compound  space group  case  method  remark  V/N [Å³ per atom]  experiment
ordered BaS₀.₂Se₀.₈  Immm, No. 71  [010] axis strained uniaxially by +1.6%  LDA  -  33.8  -
SrCaSF2  P4/mmm  2 + 2 superlattice  PBEsol  -  17.5  -
SnHf₂S₃Se₃  R3, No. 146  -  vdW-DF3-opt2  -  24.2  -
Ag₃Mo  Pmmm, No. 47  -  PBEsol  -  16.2  -
Cd₂BeSSe₂  P3m1, No. 156  -  LDA  -  18.4  -
Cu₂Ni₄FeMnN₂  I4/mmm, No. 139  -  r2SCAN  not the ground state  10.6  -
Zn₂Li₂Ca₃P₄  P3̄m1, No. 164  -  PBEsol  -  18.6  -
Cs₂Sr₂PBi  P4mm, No. 99  +3% isotropic strain within the (100) plane  r2SCAN  -  46.7  -
BiAsO4  I41/a  -  PBEsol  -  12.6  volume 12.58 Å³/atom (diffraction)
AlHg₃La  I4mm, No. 107  +0.5% isotropic strain within the (001) plane  r²SCAN+SOC  -  23.9  -
tetradymite Bi₂Te₂S  -  -  rVV10  -  32.8  volume 32.29 Å³/atom (diffraction)
GaSbO3  R3m  at 1.5 GPa  r2SCAN  -  12.4  -
Ag₃Sc₂  I4/mmm, No. 139  at p = 5 GPa  HSE06  -  18.5  -
wurtzite magnesium telluride  -  -  r2SCAN  -  33.7  volume 33.00 Å³/atom (diffraction)
r-boron nitride  R3m, No. 160  at p = 4.5 GPa  r²SCAN+rVV10  -  8.1  BN (F-43m) at ambient pressure: volume 5.91 Å³/atom (diffraction)
Al₄PbSb₄S  R3m, No. 160  -  r2SCAN  -  30.6  -
GaLiSeS  I2₁2₁2₁, No. 24  +1.5% isotropic strain within the (001) plane  r2SCAN  -  21.8  -
InCa₂SbO₆  C2/m, No. 12  -  PBEsol  -  12.6  -
PtS  P42/mmc  -1.6% biaxial strain in the (110) plane  PBEsol  -  18.3  unstrained PtS (P42/mmc): volume 18.36 Å³/atom (diffraction)
ordered Cd₀.₈Zn₀.₂S₀.₆Se₀.₄  Imm2, No. 44  -  PBEsol  -  24.7  -
Al₂NP  Pmc2₁, No. 26  [010] axis strained uniaxially by -4.5%  r2SCAN  -  14.4  -
HgZn₂STe₂  Imm2, No. 44  -  LDA  -  25.8  -
K3ClBr2  P-3m1  -  WC  -  33.5  -
HgPbS2  P-4m2  at 1.5 GPa  PET-OMAD-S (machine-learned potential)  -  28.8  -